compound  symmetry  system  functional  remark  result  observed
ZrVC2 (11-20)  R-3m, No. 166  4.7 Å thick  MACE-MPA-0 (machine-learned potential)  -  surface energy 2.71 J m⁻²  -
ordered SnS1.5Se0.5  P1, No. 1  -  PBEsol  -  average electronic part of the relative permittivity 6.442; zero-frequency electronic refractive index (directional average) 2.538  -
chalcopyrite silver indium sulfide (110)  -  8.2 Å thick  PBEsol+D3  doubtful: it includes the strain energy of another functional's geometry  surface energy 0.66 J m⁻²  -
HfTaSe3Te  Pm, No. 6  neutral Se vacancy (VSe) (site 3 of 6), 24-atom simulation cell  PBE  -  density of electronic states g(E) within roughly 0.4 eV on either side of the Fermi level 0.418 states/eV per atom  -
Au3Bi (100)  Pmmn, No. 59  9.3 Å thick  PBE  -  surface energy 0.65 J m⁻²  -
ordered In0.5Ga0.5P (11-20)  P3m1, No. 156  4.0 Å thick  PBE  -  mean nearest-neighbour distance 2.365 Å; extent of the slab's atomic coordinates along the surface normal 2.636 Å; shortest interatomic distance 2.314 Å  -
H5As3O10 (triarsenic acid)  P-1, No. 2  free-standing 2D crystal, 1-layer-thick film  HSE06@PBE  -  valence band maximum below the vacuum level 9.17 eV  -
Cd2Hg3Se2Te3  Cm  (010) surface, 9.2 Å film  r2SCAN+rVV10  doubtful: it includes the strain energy of another functional's geometry  surface energy 0.30 J m⁻²  -
alpha-alumina (10-11)  -  9.9 Å thick  PBEsol  -  CBM depth below vacuum 3.56 eV  Al2O3 (phase not stated): electron affinity = 1.92 eV
Mg2Sc  P63/mmc, No. 194  -  rev-vdW-DF2  -  density of electronic states g(E) within roughly 0.4 eV on either side of the Fermi level 1.018 states/eV per atom  -
NiPS3 (nickel phosphorus trisulfide)  C2/m, No. 12  -  PBE+D3(BJ)  not the ground state  average interlayer spacing 6.165 Å  -
rock-salt niobium carbide (001)  -  17.8 Å thick  MEAM (force field)  -  surface energy 2.46 J m⁻²  NbC (Fm-3m): mean surface energy = 2.35 J/m²
Bi4Sb2Te9  C2/m, No. 12  free-standing 2D crystal, 1-layer-thick film  PET-OMAD-S+D3(BJ) (machine-learned potential)  -  E_form -0.04 eV per atom  -
monoclinic trinickel tetraselenide (110)  -  3.5 Å thick  PBE  doubtful  density of electronic states g(E) within roughly 0.2 eV on either side of the Fermi level 0.629 states/eV per atom  -
In3NPAs  Cm, No. 8  -  PBE  -  mean atomic volume 23.4 Å3/atom  -
B27 titanium monosilicide  -  -  PBEsol  -  lattice constant a 6.456 Å; unit-cell parameter b 3.620 Å; cell length c 4.962 Å; ρ_calc 4.351 g/cm^3; mean nearest-neighbour distance 2.467 Å; shortest interatomic distance 2.390 Å  a = 6.55, b = 3.64, c = 4.99 Å (published cell of synthetic TiSi, on the paper's own axes), density = 4.21 g/cm³ (X-ray)